At the r²SCAN level, Nb4Ir4Ga2BiSb in I-4 shows a V/N of 19 Å^3/atom.
According to rVV10, C10H14MgN4O8 in P-1 (remark: doubtful) has a m_e* of 3.28 m_0.
At the GGA-PBEsol level, tetragonal SrZrSb in I4/mmm (+3.6% biaxial strain in the (001) plane) shows a V/N of 30 Å^3/atom.
According to PET-OMat-S (machine-learned potential), monoclinic MgCd₃Zn₂Se₆ in Cm (-1% biaxial strain in the (001) plane) has an energy relative to the unstrained structure of 1.210 meV/atom and a direction-averaged in-plane stress σ_ip (positive for tension) of -0.708 GPa.
At the PET-OMAD-S (machine-learned potential) level, tetragonal AsO₂ in I4₁/amd shows a V/N of 12 Å^3/atom. In experiments on AsO2 (Pnma), the volume is 13.63 Å³/atom (diffraction).
According to HLE17, ilmenite NiTiO₃ (at 4 GPa) (remark: doubtful) has a m_e* of 2.85 m_0.
According to optB88-vdW, VCuSn2 in P4/mmm (remark: not the ground state; doubtful) has an average DOS within approximately ±0.2 eV of the Fermi level of 0.910 states/eV per atom, a mean magnitude of the group velocity on the Fermi surface of 3.744 10⁵ m/s, an arithmetic mean of the Voigt and Reuss shear moduli of 20.56 GPa, a VRH-averaged elastic modulus E of 57.64 GPa, an elastic stiffness constant C11 of 134.7 GPa and an elastic stiffness constant C12 of 63.63 GPa.
At the DFT-LDA level, tetragonal Pd₈Mn in I4/mmm (no spin) shows an average DOS within approximately ±0.4 eV of the Fermi level of 1.748 states/eV per atom.
According to DFT-LDA, orthorhombic TaW₂B₄ in Immm (+2.25% shear strain between [100] and [010]) has an average DOS within approximately ±0.2 eV of the Fermi level of 0.299 states/eV per atom, an energy relative to the unstrained structure of 4.202 meV/atom and a shear stress τ of 6.262 GPa.
At the GGA-PBEsol level, cubic MnCo₂Al in Fm3̄m (-1.5% biaxial strain in the (001) plane) shows a V/N of 11 Å^3/atom.
At the r2SCAN+SOC level, tetragonal Pt₆CuSb in P4/mmm (P4/mmm order with 33% unlike pairs) shows a V/N of 15 Å^3/atom.
According to PET-OMat-S (machine-learned potential), orthorhombic Ag₇Cu in Fmmm has an arithmetic mean of the Voigt and Reuss shear moduli of 18.09 GPa, a VRH-averaged elastic modulus E of 50.81 GPa, a Poisson's ratio (Voigt–Reuss–Hill average) of 0.405, a longitudinal sound velocity v_l (polycrystalline) of 3.374 km/s, an aggregate shear-wave velocity V_S of 1.350 km/s and an elastic Debye temperature θ_D of 176.6 K.
At the r²SCAN level, BaSn2Te3 in P-3m1 (P-3m1 order with 17% unlike pairs) shows an enthalpy of formation of -0.8 eV atom⁻¹.
At the r²SCAN level, orthorhombic NiSeO₃ in Pnma (-1.5% biaxial strain in the (001) plane) (remark: not the ground state; doubtful) shows a hole effective mass m_h* harmonically averaged over directions of 1.793 m_0.
At the r2SCAN+D3(BJ) level, Cs2InH4F in P4/mmm shows a hole effective mass m_h* harmonically averaged over directions of 0.793 m_0.
According to rVV10, C7Br5N in Pc has a minimum optical phonon frequency ω_min at the Γ point (imaginary modes negative) of 14.84 cm-1.
According to r²SCAN, La2Ir4GeSi3 in P-4m2 has a V/N of 18 Å^3/atom.
According to HSE, LuRu2GeC in Cmcm has an average DOS within approximately ±0.2 eV of the Fermi level of 0.369 states/eV per atom.
At the MS-B86bl level, rhombohedral La₂MnNiO₆ in R3̄ shows a magnetization M of 0.5 μB per atom. As measured, La2MnNiO6 (B-site ordered monoclinic double perovskite, P21/c) has a saturation moment per atom of 0.425 μB (ceramic, 10 K, SQUID-VSM magnetometry).
At the HSE level, trigonal MgCd₂HgSe₄ in P3m1 shows a calculated lowest direct bandgap of 1.253 eV, an arithmetic mean of the Voigt and Reuss shear moduli of 16.29 GPa, a VRH-averaged elastic modulus E of 44.08 GPa, an elastic stiffness constant C11 of 73.43 GPa, an elastic stiffness constant C12 of 42.21 GPa and an elastic stiffness constant C13 of 34.57 GPa.
According to optPBE-vdW, triclinic C₂H₅NO₂ in P1 (at 4 GPa) has a calculated VBM–CBM gap of 4.8 eV.
According to r2SCAN+D3(BJ), monoclinic Bi₆S₂Te₇ in C2/m has a V/N of 33 Å^3/atom.
At the EAM (force field) level, monoclinic FeCo₂Pt₄Ni in P2/m (+1% biaxial strain in the (100) plane) shows a V/N of 13 Å^3/atom.
At the SCAN level, hexagonal InBi₂ in P6/mmm (+0.8% uniaxial strain along [1-100]) shows an average DOS within approximately ±0.2 eV of the Fermi level of 0.493 states/eV per atom.
At the GGA-PBEsol level, monoclinic Sr₃Cd₂P₄ in C2/m shows an arithmetic mean of the Voigt and Reuss shear moduli of 33.32 GPa, a VRH-averaged elastic modulus E of 83.15 GPa, a Poisson's ratio (Voigt–Reuss–Hill average) of 0.248, a longitudinal sound velocity v_l (polycrystalline) of 4.596 km/s, an aggregate shear-wave velocity V_S of 2.662 km/s and an elastic Debye temperature θ_D of 304.9 K.
According to DSH, triclinic C₆H₅IN₂ in P1̄ (at 4 GPa) has a calculated lowest direct bandgap of 2.972 eV.
According to GGA-PBEsol, monoclinic MnRe₇B₈ in Cm (on the lattice of MnFe7B8) has an average distance from each atom to its closest neighbor of 1.883 Å and an average distance from the Re site to its 7 nearest neighbors of 2.142 Å.
According to HSE12, orthorhombic Hg₂Cd₃Se₄Te in Imm2 (+1% biaxial strain in the (100) plane) has a calculated lowest direct bandgap of 0.854 eV.
At the WC level, hexagonal Mg₂RuAl in P6₃/mmc shows an average DOS within approximately ±0.2 eV of the Fermi level of 0.491 states/eV per atom.
At the PET-MAD-S 1.6+D3(BJ) (machine-learned potential) level, hexagonal La₂Te₂HF in P6̄m2 shows an arithmetic mean of the Voigt and Reuss shear moduli of 44.11 GPa, a VRH-averaged elastic modulus E of 109.4 GPa, an elastic stiffness constant C11 of 133.4 GPa, an elastic stiffness constant C12 of 55.30 GPa, an elastic stiffness constant C13 of 33.12 GPa and an elastic stiffness constant C33 of 124.6 GPa.
At the r2SCAN+D3(BJ) level, rhombohedral ZrTeFI in R3m (on the lattice of ZrTeHI) shows a hole effective mass m_h* harmonically averaged over directions of 0.512 m_0, an arithmetic mean of the Voigt and Reuss shear moduli of 23.83 GPa, a VRH-averaged elastic modulus E of 63.19 GPa, an elastic stiffness constant C11 of 161.2 GPa and an elastic stiffness constant C12 of 81.81 GPa.
According to optB88-vdW, rhombohedral La₃Pt₇Pd₂ in R3̄m (remark: doubtful: it includes the strain energy of another functional's geometry) has an enthalpy of formation of -1.0 eV atom⁻¹.